First-principles data

DFT-LDA gives cuprite (Cu2O) (at 16 GPa) a hole mass (harmonic mean over directions) of 0.243 m_e. When Cu2O (Pn-3m) at ambient pressure is measured, the hole mass is 0.58 m_e (cyclotron resonance). LDA (VWN) predicts that trigonal BaAlGeH (P3m1, trigonal) (remark: doubtful) has a hole mass (harmonic mean over directions) of 0.590 m_e. GLLB-SC gives trigonal ordered Cd0.5Zn0.5S0.5Se0.5 (P3m1, trigonal) a hole mass (harmonic mean over directions) of 0.355 m_e. rSCAN predicts that monoclinic Ga2AlP2Sb (Cm, monoclinic) (remark: doubtful) has a hole mass (harmonic mean over directions) of 0.288 m_e. DFT (PBEsol) gives InP (at 2 GPa) a hole mass (harmonic mean over directions) of 0.131 m_e, a shear modulus (Hill average) of 32.13 GPa, a Young's modulus (Hill average) of 84.46 GPa, an elastic constant C11 of 103.0 GPa and an elastic constant C12 of 62.35 GPa. In the lab, InP (F-43m) at ambient pressure shows a hole mass of 0.6 m_e (298 K, density-of-states), a shear modulus of 33 GPa, a C11 of 101.1 GPa (298 K) and a C12 of 56.1 GPa. In the lab, InP (zincblende, F-43m) at ambient pressure shows a Young's modulus of 93.8 GPa (isotropic polycrystal average). DFT (PBEsol) predicts that rhombohedral ordered ZnS0.5Te0.5 (R3m, rhombohedral) (-1% uniaxial strain along [0001]) has a hole mass (harmonic mean over directions) of 0.195 m_e, a shear modulus (Hill average) of 27.38 GPa, a Young's modulus (Hill average) of 71.59 GPa, an elastic constant C11 of 103.3 GPa and an elastic constant C12 of 40.65 GPa. DFT-LDA gives cubic BAs (F-43m) (+3% biaxial strain in the (001) plane) a hole mass (harmonic mean over directions) of 0.222 m_e, an energy relative to the unstrained cell of 22.63 meV/atom and a mean in-plane stress, positive in tension of 8.710 GPa. DFT (PBE) gives rhombohedral Cd2TiSnO6 (R3, rhombohedral) (remark: doubtful) a hole mass (harmonic mean over directions) of 1.290 m_e. DFT (PBE) gives tetragonal KMgBi (P4/nmm, tetragonal) (remark: doubtful) a hole mass (harmonic mean over directions) of 0.152 m_e. DFT (PBEsol) predicts that beta-NaN3 has a hole mass (harmonic mean over directions) of 2.231 m_e, an elastic constant C11 of 34.85 GPa, an elastic constant C12 of 12.67 GPa, an elastic constant C13 of 20.45 GPa and an elastic constant C33 of 95.12 GPa. DFT (PBEsol) predicts that wurtzite BeO (at 3 GPa) has a hole mass (harmonic mean over directions) of 1.027 m_e, a shear modulus (Hill average) of 156.5 GPa, a Young's modulus (Hill average) of 382.2 GPa, an elastic constant C11 of 450.4 GPa and an elastic constant C12 of 135.8 GPa. As measured, BeO (P63mc) at ambient pressure has a shear modulus of 145 GPa (ceramic, Thermalox grade, sample density 2.84 g/cm3). As measured, BeO (bromellite, P63mc) at ambient pressure has a C11 of 470 GPa (298 K). As measured, BeO (wurtzite, P63mc) at ambient pressure has a Young's modulus of 310 GPa (ceramic, 298 K) and a C12 of 126.5 GPa (298 K, ultrasonic). GLLB-SC predicts that tetragonal ordered CdS0.5Se0.5 (P-4m2, tetragonal) (+2% uniaxial strain along [001], other dimensions held) has a hole mass (harmonic mean over directions) of 0.314 m_e. r2SCAN+D3(BJ) gives trigonal InGaAlP3 (P3m1, trigonal) (+2.4% uniaxial strain along [0001]) a hole mass (harmonic mean over directions) of 0.277 m_e, an energy relative to the unstrained cell of 5.719 meV/atom and a uniaxial stress, positive in tension of 3.571 GPa. DFT (PBE) gives tetragonal Mg2ZnO3 (I4/mmm, tetragonal) (+2.25% biaxial strain in the (001) plane) a hole mass (harmonic mean over directions) of 0.893 m_e. DFT (r2SCAN) predicts that AlN (-1.5% biaxial strain in the (0001) plane) has a hole mass (harmonic mean over directions) of 0.779 m_e. mBJ predicts that tetragonal KCdP (P4/nmm, tetragonal) (remark: doubtful) has a hole mass (harmonic mean over directions) of 0.702 m_e. DFT (r2SCAN) gives RbO3Cl (R3m) a hole mass (harmonic mean over directions) of 3.397 m_e. GLLB-SC predicts that trigonal ordered Cd0.5Mg0.5S0.5Se0.5 (P3m1, trigonal) has a hole mass (harmonic mean over directions) of 0.564 m_e. DFT (PBEsol) gives fluorite-type BaF2 (+1.5% uniaxial strain along [110]) (remark: doubtful) a hole mass (harmonic mean over directions) of 3.943 m_e. PBE+D3(BJ) predicts that orthorhombic B3N2P (Imm2, orthorhombic) (remark: doubtful) has a hole mass (harmonic mean over directions) of 0.377 m_e. DFT (r2SCAN) predicts that Rb2SiF6 (Fm-3m) (remark: doubtful) has a hole mass (harmonic mean over directions) of 8.905 m_e. DFT (r2SCAN) gives tetragonal Sr2ZnP2 (I4/mmm, tetragonal) a hole mass (harmonic mean over directions) of 0.451 m_e. LAK predicts that SrGaSiH (P3m1) has a hole mass (harmonic mean over directions) of 0.224 m_e. LDA+SOC predicts that cubic CsHgF3 (Pm-3m, cubic) (on the lattice of CsCdF3) (remark: doubtful) has a hole mass (harmonic mean over directions) of 0.687 m_e. PBE+D3 gives tetragonal In2BP3 (I-4m2, tetragonal) (remark: doubtful: the gap is so narrow that the bands may be inverted) a hole mass (harmonic mean over directions) of 0.145 m_e. PBEsol+D3(BJ) predicts that LiF (Fm-3m) (+0.5% biaxial strain in the (111) plane) (remark: doubtful) has a hole mass (harmonic mean over directions) of 2.299 m_e. rSCAN predicts that cubic AlP (at 6 GPa) has a hole mass (harmonic mean over directions) of 0.373 m_e. DFT-LDA gives tetragonal Cd2ZnSe3 (I-4m2, tetragonal) a hole mass (harmonic mean over directions) of 0.145 m_e. DFT (r2SCAN) gives ScBr3 (Pm-3m) (remark: doubtful) a hole mass (harmonic mean over directions) of 1.321 m_e. DFT (PBEsol) predicts that cubic CaZn3O4 (P-43m, cubic) has a hole mass (harmonic mean over directions) of 0.885 m_e, a shear modulus (Hill average) of 27.90 GPa, a Young's modulus (Hill average) of 77.93 GPa, an elastic constant C11 of 147.0 GPa and an elastic constant C12 of 115.2 GPa. DFT (PBE) predicts that InGaN2 (P-4m2) has a hole mass (harmonic mean over directions) of 0.127 m_e. DFT (PBEsol) gives rhombohedral Li8PbO6 (R-3, rhombohedral) (remark: doubtful) a hole mass (harmonic mean over directions) of 1.523 m_e.